Formula  Space group  System  Theory  Remark  Result  experiment
Zr2VN  P63/mmc  -  DFT (PBE)  -  magnetization M 0.33 μ_B/atom  -
tetragonal CoRhAl2  P4/mmm, No. 123  -  PET-OMat-S (machine-learned potential)  -  atomic volume 12.6 Å^3/atom  -
hexagonal MoRu3  P-6m2, No. 187  under uniaxial strain of +3% in the [11-20] direction, other dimensions fixed  rev-vdW-DF2  -  electronic density of states near the Fermi level (within about 0.2 eV) 0.985 states/eV per atom; average v_F 4.597 10⁵ m/s  -
trigonal Cd2AsCl  P3m1, No. 156  under biaxial strain of -3.6% in the (0001) plane  PBEsol+D3(BJ)  -  softest optical mode frequency at q = 0 (negative if unstable) 19.37 cm^-1  -
Li2CuAl3O6  C2/m  -  SevenNet-l3i5 (machine-learned potential)  -  atomic volume 9.2 Å^3/atom  -
tetragonal MgMn3S4  P-4m2, No. 115  -  SevenNet-0 (machine-learned potential)  -  Debye temperature Θ_D from the average sound velocity 292.6 K  -
cubic ZrOS  P213, No. 198  -  PET-OMAD-S (machine-learned potential)  -  atomic volume 15.2 Å^3/atom  volume = 15.40 Å³/atom (diffraction)
cubic WO3  -  -  DFT (r2SCAN)  without LO-TO splitting  highest Γ-point phonon frequency 588 cm^-1  -
orthorhombic BaSrCuO3  Imm2, No. 44  -  SevenNet-0+D3(BJ) (machine-learned potential)  without LO-TO splitting  highest Γ-point phonon frequency 482 cm^-1  -
hexagonal WS2  P63/mmc, No. 194  under uniaxial strain of +1.5% in the [1-100] direction, other dimensions fixed  PBE+D3(BJ)  -  total (electronic + ionic) dielectric constant 11.7  -
cubic Cs2AgYBr6  Fm-3m, No. 225  -  HSE03  -  calculated E_gap 4.48 eV  -
2H-PbI2  -  under biaxial strain of -3.6% in the (0001) plane  SevenNet-l3i5+D3(BJ) (machine-learned potential)  -  atomic volume 40.3 Å^3/atom  unstrained PbI2 (P-3m1): volume = 41.79 Å³/atom (diffraction)
L12 Pd3Fe  -  -  DFT (PBE)  -  crystal density 10.60 g/cm³; average nearest-neighbor distance ⟨d_NN⟩ 2.749 Å; a 3.888 Å; Pd-site bond length averaged over the 12 nearest neighbours 2.749 Å  a = 3.851 Å (cP4, L1_2 type)
YAlO3  R32  -  MACE-MPA-0+D3(BJ) (machine-learned potential)  -  bulk modulus K 181 GPa  YAlO3 (Pnma): bulk modulus = 200.4 GPa
CoPtNi6  P4/mmm  -  PET-OMat-S (machine-learned potential)  -  heat of formation -0.03 eV atom⁻¹  -
trigonal Cd3MgSe3Te  P3m1, No. 156  uniaxial [11-20] strain of +1%  DFT (PBEsol)  -  a 4.359 Å; c-axis lattice parameter 14.20 Å; crystal density 5.121 g/cm³; average nearest-neighbor distance ⟨d_NN⟩ 2.637 Å; shortest Te–X distance (X in the first shell) 2.734 Å; longest Te–X distance (X = first-shell neighbor) 2.806 Å  -